Computed values

AlCuTi2 (P21/m), (001) surface plane, thickness t = 7.5 Å
functional: DFT-r2SCAN
density of states within about 0.2 eV of the Fermi level: 1.589 states/eV per atom

GaAlAg6Mg8 (I4/mmm)
functional: DFT-r2SCAN
formation energy: -0.2 eV/atom

CuPdAsO (P4/nmm)
functional: MACE-MPA-0 (machine-learned potential)
bulk modulus: 53 GPa

Rh2YAs2 (P4/nmm), neutral Rh-site vacancy (VRh) (5-fold site), 30-atom supercell, elemental reference states
functional: DFT-PBEsol
formation energy: 1.0 eV

TeSeO4 (Ima2)
functional: DFT-PBEsol
volume: 15 Å³/atom
lab value: TeSeO4 (P1): volume = 15.14 Å³/atom (diffraction)

ZnIr2Y3Mg3 (P31m), La incorporated on the Y sublattice (LaY), 1 in every 9 substituted
functional: BEEF-vdW
density of states within about 0.4 eV of the Fermi level: 0.654 states/eV per atom

BiSbTe3 (Pmn21), Zr substituting for Bi (6-fold site), 1 in 8
functional: DFT (LDA)
computed widest gap near the Fermi level: 0.430 eV
computed gap between filled and empty levels: 0.000 eV

AgNaRbSb (P21/m), neutral antisite Ag on the Sb sublattice (AgSb), calculated in a cell of 32 atoms
functional: DFT-r2SCAN
mean outward shift of the defect site's first shell of neighbours: -0.020 Å
largest shift of a host atom: 0.150 Å

Zn3Hg2Mg2S7 (Cm)
functional: DFT-r2SCAN
electron effective mass: 0.20 m_e

Cu3Ag2Co2 (C2/m)
functional: EAM (force field)
remark: doubtful: it relaxed to a cell whose proportions differ from the given one's by over 8%
shear modulus (Hill average): 25.05 GPa
Young's modulus (Hill average): 70.39 GPa
Poisson's ratio (Hill average): 0.405
longitudinal speed of sound in a polycrystal: 4.129 km/s
transverse speed of sound in a polycrystal: 1.649 km/s
elastic Debye temperature: 233.6 K

Ta2Ni5 (C2/c), neutral Ni vacancy (11-fold site), 28-atom cell, Ni-rich
functional: DFT-HSE06
remark: doubtful: it includes the strain energy of another functional's geometry
formation energy: 1.6 eV

Ca4GeTe4S (I4)
functional: TASK
electron effective mass: 0.50 m_e

ZnIr6Ti5 (Immm)
functional: DFT-PBEsol
lowest optical phonon at the zone centre (negative if imaginary): 35.36 cm⁻¹

Pt4RhTa5 (P4/mmm), (101) surface plane, thickness t = 11.1 Å
functional: DFT-HSE06
computed band gap: 0.0 eV

MgHf2Ni2, (100) film, about 7 Å thick (on the ordered crystal's own axes), with Sc for the outermost Hf
functional: HISS
density of states within about 0.2 eV of the Fermi level: 0.523 states/eV per atom

NiCo4Ru (Amm2)
functional: DFT (LDA)
density of states within about 0.2 eV of the Fermi level: 1.284 states/eV per atom
spin polarisation near the Fermi level: -6.15 %
largest spin moment on one atom: 1.589 μB

Rh2LaP2 (P3221), neutral interstitial La (La_i), calculated in a cell of 30 atoms
functional: DFT-r2SCAN
largest shift of a host atom: 1.276 Å

MoN (P63/mmc)
functional: DFT-r2SCAN
density of states within about 0.4 eV of the Fermi level: 0.388 states/eV per atom

TaHfCN (R-3m)
functional: vdW-DF2
density of states within about 0.2 eV of the Fermi level: 0.293 states/eV per atom

Al2B4PAs5 (Cm), neutral As-site vacancy (VAs) (site 4 of 5), 36-atom supercell, elemental reference states
functional: DFT-PBEsol
formation energy: 2.2 eV

CeCr2CSi2 (P4/mmm), neutral C-on-Si antisite, 24-atom cell, from the pure elements
functional: MACE-MPA-0 (machine-learned potential)
formation energy: 2.2 eV

La4CSe3 (P2/c)
functional: DFT-r2SCAN
shortest distance between two atoms: 2.649 Å

Pt3Ru4 (I4/mmm)
functional: DFT-HSE06
density of states within about 0.4 eV of the Fermi level: 0.682 states/eV per atom

In2TeSe (Cm), 2D sheet, 1-layer slab
functional: DFT (LDA)
remark: doubtful
ionization potential: 5.3 eV

Rh8Nb (I4/mmm), (100) surface plane, thickness t = 8.1 Å
functional: HISS
remark: doubtful: it includes the strain energy of another functional's geometry
surface energy: 2.7 J/m2

SnPd5 (Cmmm), (010) surface plane, thickness t = 11.4 Å
functional: DFT-PBEsol
surface energy: 1.9 J/m2

AuPd2Mn (P4/mmm), neutral Pd-site vacancy (VPd), calculated in a cell of 32 atoms
functional: DFT-r2SCAN
density of states within about 0.4 eV of the Fermi level: 0.373 states/eV per atom
spin polarisation near the Fermi level: -7.17 %
net spin moment of the cell: 36.47 μB
largest spin moment on one atom: 4.342 μB

BiSn2Pt9 (P4/mmm), neutral Sn-site vacancy (VSn), 24-atom supercell, elemental reference states
functional: DFT-r2SCAN
formation energy: 1.8 eV

Al3AsSb2 (I-4m2), (100) surface plane, thickness t = 8.5 Å
functional: DFT-r2SCAN
computed band gap: 1.0 eV

NiBa3Sb2O9 (P-3m1)
functional: DFT-r2SCAN
largest spin moment on one atom: 1.710 μB

Fe2YbGe2 (I4/mmm), (100) surface plane, thickness t = 7.7 Å
functional: HISS
density of states within about 0.2 eV of the Fermi level: 0.283 states/eV per atom
spin polarisation near the Fermi level: 8.78 %

Sc4BBr3Cl2 (C2/m), (010) surface plane, thickness t = 5.4 Å
functional: DFT-PBEsol
work function: 2.9 eV